DFT results

compound, symmetry, system, method, remark, result, experiment
wurtz-stannite GaCd₂AgSe₄, Pmn2₁, -, HSE06, -, calculated energy band gap 1.50 eV, "band gap = 1.7 eV (293 K, optical absorption edge)"
rocksalt lead monoselenide, -, -, PBEsol, -, mean atomic volume 28.5 Å³ per atom, volume = 28.71 Å³/atom (diffraction)
CsSn₂F₅ (cesium tin fluoride), I4/mmm, -, r2SCAN+rVV10+SOC, -, mean atomic volume 18.0 Å³ per atom, -
Pd4InGaAl4, C2/m, -1% uniaxial strain along [001], r2SCAN, -, unit-cell edge length a 12.75 Å; unit-cell edge length b 4.318 Å; lattice constant c 7.422 Å; D_calc 7.161 g/cc; average nearest-neighbor distance 2.518 Å; minimum first-shell distance around Ga 2.532 Å, -
La₄O (lanthanum oxide), Pm-3m, -, PET-OMAD-S (machine-learned potential), -, mean atomic volume 27.4 Å³ per atom, -
molybdenum triboride, R-3m, "+2.4% biaxial strain in the (0001) plane, other dimensions held", CHGNet 0.3.0 (machine-learned potential), -, lowest ω_opt(Γ) (< 0 if imaginary) 140.1 cm^-1, -
La-Ir-Au compound LaIrAu, P-6m2, -, GAM, doubtful: it relaxed to a cell whose proportions differ from the given one's by over 8%, lowest ω_opt(Γ) (< 0 if imaginary) 63.59 cm^-1, -
Hg2Te2Se3S, Cm, +0.75% biaxial strain in the (001) plane, HSE06+D3(BJ), -, calculated energy band gap 0.88 eV, -
rhombohedral lanthanum gallium oxide, R-3c, "+3.6% uniaxial strain along [1-100], other dimensions held", r2SCAN, -, ε(0) 36.7, "unstrained LaGaO3 (phase not stated): static permittivity = 26 (single crystal, at 500 GHz)"
CoTe, P63/mmc, -, PBEsol, -, mean atomic volume 16.7 Å³ per atom, -
ZnCd₅Se₃STe₂, Cm, -, rev-vdW-DF2, -, E_f -0.53 eV per atom, -
magnesium germanium diphosphide, I-42d, -, MS0, -, E_f -0.41 eV per atom, -
CuNiGe3O8, Cm, -, HSE06, -, highest Γ-point phonon frequency of the simulation cell 762.9 cm^-1; largest on-site spin moment 1.741 μ_B; mixing energy relative to Ni₂Ge₃O₈ and Cu₂Ge₃O₈ in the C2/m structure 0.890 meV/atom, -
Sc₂S (scandium sulfide), P-3m1, -, rMS-RPBEl, -, E_f -1.21 eV per atom, -
Na₂ZnO₂ (sodium zinc oxide), R-3m, -, HSE06, -, lowest ω_opt(Γ) (< 0 if imaginary) 99.21 cm^-1, -
CdSr₂PSb, Cmc2₁, -, r2SCAN, -, lowest ω_opt(Γ) (< 0 if imaginary) 50.54 cm^-1, -
LaYSe₄ (lanthanum yttrium selenide), C2/m, -, HSE06, -, mean atomic volume 28.4 Å³ per atom, -
RbNaPtF₆ (rubidium sodium platinum fluoride), P312, -, SOGGA, doubtful, conduction-band effective mass 6.21 mₑ, -
Na4OCl2, I4/mmm, -, PBEsol, -, mean atomic volume 19.8 Å³ per atom, -
rhombohedral tetraaluminium tricarbide, R-3m, -1% uniaxial strain along [1-100], LDA, -, E_strain 1.079 meV/atom; uniaxial stress σ (positive in tension) -2.979 GPa, -
LaScNi2Sn2, P-3m1, at 2 GPa, r2SCAN, -, unit-cell edge length a 4.420 Å; lattice constant c 7.269 Å; D_calc 7.272 g/cc; average nearest-neighbor distance 2.736 Å; minimum first-shell distance around La 3.306 Å; distance from La to its farthest first-shell neighbor 3.634 Å, -
ZnAgLiSiSe₄, I-4, -, r2SCAN, without LO-TO splitting, maximum zone-center phonon frequency (no LO-TO splitting) 425 cm^-1, -
Zr2RuRh, Fm-3m, -, LDA, -, mean atomic volume 16.8 Å³ per atom, -
YGaN2, P-4m2, +1% uniaxial strain along [100], HSE06, -, calculated energy band gap 1.57 eV, -
RbNa2P, Fm-3m, -, MACE-MPA-0 (machine-learned potential), -, lowest ω_opt(Γ) (< 0 if imaginary) 100.5 cm^-1, -
Pd₂CaPAs, I4mm, -, r2SCAN+rVV10, -, mean atomic volume 17.6 Å³ per atom, -
IrCdRbBr₄Cl₂, C2, +3.6% biaxial strain in the (100) plane, optB88-vdW, -, mean atomic volume 33.4 Å³ per atom, -
Sc3Zr3Ru3Cu2Pt, Imm2, -, PET-OMat-S (machine-learned potential), -, E_f -0.56 eV per atom, -
Sc₂AsTe, P6₃/mmc, -, optB88-vdW, without LO-TO splitting, maximum zone-center phonon frequency (no LO-TO splitting) 262 cm^-1, -
Rb2CaCl2I2, I4/mmm, +1% biaxial strain in the (001) plane, DD-RSH-CAM, -, calculated minimum direct energy gap 6.801 eV, -
Ca-Au-Ga compound Ca₂AuGa, Fm-3m, -, PBEsol, -, elastic-constant Debye temperature TD 228.7 K, -
Mg₂Ga₂O₅ (magnesium gallium oxide), R3m, -, HSE06, -, conduction-band effective mass 0.29 mₑ, -